Ta6C5Si [C2/m, No. 12], (100) face, 14.6 Å thick | r2SCAN+D3(BJ)-ATM (remark: doubtful: it includes the strain energy of another functional's geometry) | specific surface energy 3.54 J m⁻²
chalcopyrite CdGeAs2 [I-42d, No. 122], (110) face, 6.3 Å thick | MS2 | E_vac − E_CBM 4.79 eV
Mg5ZnS6 [P31m, No. 157] | PBEsol | mass density 2.390 g/cm3 | mean NN distance 2.394 angstrom | a-axis lattice constant 6.899 angstrom | c 6.392 angstrom | mean nearest-neighbour (NN) distance of zinc for a coordination number of 4 2.338 angstrom | mean nearest-neighbour (NN) distance of magnesium for a coordination number of 4 2.444 angstrom
TiVO4 [Pmn2_1, No. 31], (100) face, 5.8 Å thick | r²SCAN | magnetization M 0.17 μ_B/atom
GaAl5P6 [P3m1, No. 156], V_Al^0 (site 3 of 5), 36-site supercell, all Δμ = 0 relative to the elemental phases | r²SCAN (remark: doubtful: it includes the strain energy of another functional's geometry) | E_f 5.62 eV
BN [P-6m2, No. 187], freestanding sheet, 4L | r²SCAN | theoretical minimum direct band gap 5.078 eV; vs experimental value: BN (hexagonal layered, P63/mmc): smallest direct gap 6.36 eV (film, 300 K, photocurrent excitation spectroscopy)
andalusite (Al2SiO5), Zn_Al (5-fold site), 1/8 substitution | HSE06@PBE | theoretical largest spacing between adjacent energy levels near the Fermi level 5.475 eV | theoretical gap between the highest occupied and lowest unoccupied levels 0.765 eV | net spin magnetisation per cell 1 μ_B | largest atomic spin magnetic moment 0.124 μ_B; vs experimental value: undoped Al2SiO5 (andalusite, Pnnm): band gap 9.2 eV (300 K, normal-incidence specular reflectance)
FePt2Ni [Pmmm, No. 47], (110) face, 8.6 Å thick | RPBE | magnetization M 1.11 μ_B/atom
Bi2TaNbSe8, freestanding sheet | PBE (remark: doubtful: it includes the strain energy of another functional's geometry) | mixing energy relative to isostructural BiTaSe4 and BiNbSe4 sheets 0.089 meV/atom
W2MoS5Se [Cm, No. 8], freestanding sheet, number of layers: 1 | HSE06@PBE (remark: doubtful) | ionization energy 5.94 eV
BaZrO3 [I4/mcm, No. 140], (100) face, 11.9 Å thick | r²SCAN | ionization energy 6.16 eV
Al3AsSb2 [P3m1, No. 156] | PBEsol | elastic modulus C13 30.06 GPa | elastic modulus C33 121.3 GPa | elastic modulus C44 24.31 GPa
MgZnO2 [R-3m, No. 166], (11-20) face, 4.6 Å thick | PBE | work function φ 4.57 eV
InGaN2 [P3m1, No. 156], C_N (next to 4 Ga), +2.4% biaxial strain in the (0001) plane (indexed on the ordered cell), 6.25% C doping | HSEsol | theoretical gap between the highest occupied and lowest unoccupied levels 0.000 eV
MoW3Te8 [Pm, No. 6], As_Te (site 1 of 8), dopant: As, 12.5% | PBE | density of states N(E) averaged over approximately EF ± 0.4 eV 0.335 states/eV per atom
rock-salt SrSe [Fm-3m] | PBE | mean high-frequency relative permittivity 5.186 | static refractive index n(0) averaged over directions 2.277 | birefringence n∥ − n⊥ relative to the optic axis 0.000; vs experimental value: electronic permittivity 4.9 (rock-salt), refractive index 2.22 (at 589 nm)
Ga3AlN2P2 [Cm], S substituting for N (next to 4 Ga), 1 in 8 | MACE-MPA-0 (machine-learned potential) | ΔE_sub -0.78 eV
Sr2HfSnO6 [I4/m, No. 87], V_Sr^0, 30-site supercell, all Δμ = 0 relative to the elemental phases | MACE-MPA-0 (machine-learned potential) | E_f 8.06 eV
Mg4Te3Se [P-43m, No. 215] | PBE | static dielectric constant κ 7.9
In [Fm-3m], (001) surface, 16.4 Å film | PBEsol | work function φ 3.97 eV; vs experimental value: In (tetragonal, In type, I4/mmm): work function 4.08 eV
InAl4P5 [R3m, No. 160] | PBE (remark: doubtful: it includes the strain energy of another functional's geometry) | formation enthalpy -0.53 eV atom⁻¹
CoNiSi2 [Pmn2_1, No. 31] | PBEsol | density of states N(E) averaged over approximately EF ± 0.4 eV 0.347 states/eV per atom
CuPt-ordered Ga2PAs [R3m, No. 160], (11-20) face, 7.8 Å thick | PBE0@PBE | ionization energy 5.87 eV
Ga6As2PSb3 [P31m] | PBE | formation enthalpy -0.21 eV atom⁻¹